First-principles data

ordered NiSn₀.₉₃₇₅Ge₀.₀₆₂₅O₃ (#146); r²SCAN+U; bulk modulus B0: 184 GPa
Ca₃InO (#221); r2SCAN; bulk modulus B0: 54 GPa
ordered Mg₀.₂Cd₀.₈Se (#82); r²SCAN+rVV10; bulk modulus B0: 53 GPa
SmNi₄Si (#65); r2SCAN; bulk modulus B0: 164 GPa
Ir₂ZnAl (#123); r2SCAN; bulk modulus B0: 243 GPa
K2BrCl (R-3m); r2SCAN; bulk modulus B0: 17 GPa
zirconium dodecaboride (#225); r2SCAN; bulk modulus B0: 239 GPa; vs expt.: bulk modulus = 234 GPa (from elastic constants measured at low temperature)
Eu2AuPb (P4/mmm); r2SCAN; bulk modulus B0: 46 GPa
ScW2 (Fd-3m); r2SCAN; bulk modulus B0: 190 GPa
Sr₁₃Ir₂ (#2); r2SCAN; bulk modulus B0: 13 GPa
C₄N₅S₃ (#2); r²SCAN+rVV10; bulk modulus B0: 15 GPa
VNi12Ge3 (P4/mmm); r2SCAN; bulk modulus B0: 220 GPa
LiLa(CN₂)₂ (#11); r2SCAN; bulk modulus B0: 82 GPa
Hg₃Te₂Se (#44); r²SCAN+rVV10; bulk modulus B0: 46 GPa
NdMgGa (#189); r2SCAN; bulk modulus B0: 59 GPa
Zn₇Au(O₂)₈ (#2); r2SCAN; bulk modulus B0: 153 GPa